DFT results

Task: estimate the r²SCAN result for the (114) face of Ca-Sn-Bi compound CaSnBi2 (space group I-42d) (remark: perhaps lowered by a distortion).
Answer: surface energy 0.21 J/m²

Q: What does r²SCAN give for potassium molybdenum rhenium oxide (K2Mo3ReO12) (space group Fmmm)?
A: The volume is 12.6 Å³ per atom.

Task: estimate the r²SCAN result for CaSiTeO6 (space group P312) (temperature: 300).
Answer: lattice thermal conductivity along c at 300 K by the Boltzmann equation in r2SCAN 6.02 W/(m K)

Task: estimate the GGA-PBEsol result for the (210) surface of LiCuSi (space group Pnma).
Answer: work function 3.13 eV

Q: What does the Bethe-Salpeter equation for an X-ray absorption spectrum (on r2SCAN's bands) give for calcite-type magnesium carbonate?
A: The cross-section at the first peak of the C K edge by the Bethe-Salpeter equation is 9.00 Mb.

Q: What does r2SCAN+rVV10 give for In4ON3 (space group P-43m)?
A: The bulk modulus is 130 GPa.

Task: estimate the G0W0@r2SCAN result for NiAs-type magnesium telluride (start: r²SCAN).
Answer: least direct gap by G0W0 from r2SCAN 3.49 eV and excess of the least direct gap over the band gap by G0W0 from r2SCAN 1.41 eV
When MgTe (F-43m) is measured, the band gap is 3.5 eV (quoted in the Experimental column of Table 1).

Task: estimate the r2SCAN, from the Fermi surface result for hafnium tantalum boride (HfTaB4) (space group P6/mmm).
Answer: mean plasma frequency 7.37 eV

Q: What does r2SCAN+U give for the (010) face of VO (vanadium(II) oxide) (space group Pmmn)?
A: The ionization energy is 2.13 eV.

Q: What does r²SCAN give for the (101) face of lanthanum nickel carbide (LaNiC) (space group P42/mmc) (ISPIN = 1)?
A: The work function is 2.79 eV.

Task: estimate the r2SCAN+rVV10 result for TiO(SeO3) (space group P212121).
Answer: shear modulus 29 GPa and Young's modulus 72 GPa

Q: What does r²SCAN give for calcium cadmium silicide (Ca4CdSi7) (space group P-6m2)?
A: The shear modulus is 28 GPa and the Young's modulus is 74 GPa.

Task: estimate the r²SCAN result for lutetium chromium thorium oxide (Lu6Cr3Th11O40) (space group P-42m) (temperature: 300).
Answer: mean lattice thermal conductivity with one isotope of each element at 300 K by the Boltzmann equation in r2SCAN 6.39 W/(m K), share of the heat-carrying phonons' scattering that is by four-phonon collisions at 300 K by the Boltzmann equation in r2SCAN 7.3 % and free path beyond which half of the heat is carried at 300 K by the Boltzmann equation in r2SCAN 24.2 nm

Q: What does r2SCAN with the gap of HSE06, with independent particles give for Sr2FeCrAsO3 (space group P4/nmm)?
A: The film's extinction coefficient k at 248 nm is 0.98 and the film's refractive index n at 248 nm is 2.19.

Task: estimate the r²SCAN result for Q-phase sodium metaniobate.
Answer: magnetic moment 0.00 μB per atom

Task: estimate the Boltzmann equation in r2SCAN, with Li's mass set to 23 result for LiCuAs2 (space group Pna21) (temperature: 300, mass of: Li, mass: 23.0).
Answer: mean lattice thermal conductivity at 300 K by the Boltzmann equation in r2SCAN, with one element's mass changed 2.27 W/(m K), lattice thermal conductivity in its best direction at 300 K by the Boltzmann equation in r2SCAN, with one element's mass changed 2.37 W/(m K), lattice thermal conductivity in its worst direction at 300 K by the Boltzmann equation in r2SCAN, with one element's mass changed 2.08 W/(m K), ratio of the best direction's lattice thermal conductivity to the worst's at 300 K by the Boltzmann equation in r2SCAN, with one element's mass changed 1.14, mean lattice thermal conductivity with one isotope of each element at 300 K by the Boltzmann equation in r2SCAN, with one element's mass changed 2.28 W/(m K) and mean width of the phonons, as a share of their frequency, at 300 K by the Boltzmann equation in r2SCAN, with one element's mass changed 3.17 %